Simulation summary

Al2PAs (Pmm2) | r²SCAN+D3(BJ) (remark: doubtful: it includes the strain energy of another functional's geometry) | ΔHf -0.66 eV atom⁻¹
Sc3BN4 (Pm), under an applied pressure of 6 GPa | PBEsol | largest B–ligand distance in the first coordination shell 1.521 Å | volume strain εV -4.468 %
Nb2CN (R-3m), -2.25% (0001) biaxial strain | SevenNet-l3i5 (machine-learned potential) | mean atomic volume 11.0 Å³ per atom
ZnSnO3 (R32) | SevenNet-0 (machine-learned potential) | ΔHf -1.54 eV atom⁻¹
IrInBi (F-43m) | r2SCAN | ΔHf -0.11 eV atom⁻¹
BiSbSe3, isolated sheet | LDA (remark: doubtful) | CBM depth below vacuum 5.24 eV
MnIrAl2 (P4/mmm) | PBE | magnetic moment 0.41 μB per atom
Cd4SbB3O10 (Cm), -1% (010) biaxial strain | PBE | mean atomic volume 12.6 Å³ per atom
ScGa3B4O12 (R32) | MACE-MPA-0 (machine-learned potential) | mean atomic volume 9.6 Å³ per atom
HfPtS4 (P2/m), -0.75% biaxial strain in the (100) plane | HSE03 | calculated direct band gap 1.648 eV
ScNiAs (F-43m) | PBEsol | C44 77.86 GPa | Hill-averaged Poisson ratio 0.258 | aggregate compressional wave velocity VP 6.067 km s⁻¹ | polycrystalline shear wave velocity 3.465 km s⁻¹ | Debye temperature derived from elastic moduli 455.6 K
GeSiO4 (I41md), -0.5% uniaxial strain along [110] | rigid-ion Morse (force field) | mean atomic volume 8.9 Å³ per atom
NaCrN2 (I-42d), -1.6% (001) biaxial strain | PBE | magnetic moment 0.24 μB per atom
NaMgAs (P4/nmm), -2.4% biaxial strain in the (001) plane | PBE | ε⊥ (normal to the (001) plane) 1.404 %
Cd4Mn2Se3Te3 (Pm) | PET-OMat-S+D3(BJ) (machine-learned potential) | mean atomic volume 30.1 Å³ per atom
CoAl7 (Cmmm) | PBE | mean atomic volume 15.2 Å³ per atom
Bi2Sb2Se3STe2 (Cm) | PBE+D3(BJ) | ΔE relative to the Pm configuration -1.711 meV atom⁻¹
Cu3Au-type MnNi3 | rSCAN | near-Fermi-level density of states (DOS, window half-width ≈ 0.2 eV) 0.488 states/eV per atom | spin polarisation near the Fermi level -28.21 % | maximum atom-resolved spin moment 3.516 μ_B [observed: ordered moment = 3.18 μB (for Mn, ordered alloy, average Mn moment)]
FeSi-type cobalt monosilicide | MACE-MPA-0 (machine-learned potential) | GH 132.3 GPa | Hill Young's modulus EH 338.1 GPa | C11 420.9 GPa | C12 170.4 GPa | C44 137.2 GPa [observed: C11 = 345.3 GPa (single crystal, 300 K), C12 = 131.3 GPa (single crystal, 300 K), C44 = 118.5 GPa (single crystal, 6.5 K, sound velocities)]
Sr2TiBiO6 (P4/mmm) | r2SCAN | mean atomic volume 13.9 Å³ per atom
Pb2HgS3 (P3m1) | PBE (remark: doubtful: it includes the strain energy of another functional's geometry) | ΔHf -0.27 eV atom⁻¹
Hf2Pt2SSe7 (P3m1), -0.75% (0001) biaxial strain | PBE+D3(BJ) | mean atomic volume 22.0 Å³ per atom
Ruddlesden-Popper Sr2HfO4 (I4/mmm), -1% uniaxial strain along [100] | PBE | mean atomic volume 15.4 Å³ per atom
AlGa3P3N (R3m) | GFN1-xTB (tight binding) | mean atomic volume 19.8 Å³ per atom
WMoN2 (Pmm2), ε_[100] = -1%, uniaxial | PBEsol | mean atomic volume 9.9 Å³ per atom
hexagonal La2O3 (P-3m1), +1.5% biaxial strain in the (0001) plane | PET-OMAD-S (machine-learned potential) (remark: doubtful: it relaxed to a cell whose proportions differ from the given one's by over 8%) | strain energy 7.078 meV atom⁻¹ | direction-averaged in-plane stress σip (positive for tension) 4.187 GPa
InAlO3 (Cm) | PBEsol | length of lattice vector a 12.04 Å | b-axis lattice constant 3.137 Å | c-axis lattice parameter 5.915 Å | calculated density 5.676 g/cm³ | average nearest-neighbour interatomic distance 1.898 Å | β (conventional cell) 96.00 °
MgCu7O8 (Pm) | PBE | ΔHf -0.66 eV atom⁻¹
AlBP2 (P3m1) | PBEsol | hole eff. mass (directional harmonic avg.) 0.435 m_0
Eu3Ag8Sn3 (Pnnm) | PBE+U | mean atomic volume 24.1 Å³ per atom
Ba2YBiO6 (P4/mmm), P4/mmm order with 33% unlike pairs | LDA (remark: doubtful: it includes the strain energy of another functional's geometry) | ΔE relative to the Fm-3m configuration 100.6 meV atom⁻¹
GeSi3O8 (C2/m) | rigid-ion Morse (force field) | mean atomic volume 8.6 Å³ per atom